formula	space group	method	theoretical bandgap energy [eV]	experiment
yttrium orthovanadate	#63	SG4	3.25	YVO4 (zircon, I41/amd): band gap 3.8 eV (single crystal, optical absorption and reflectance)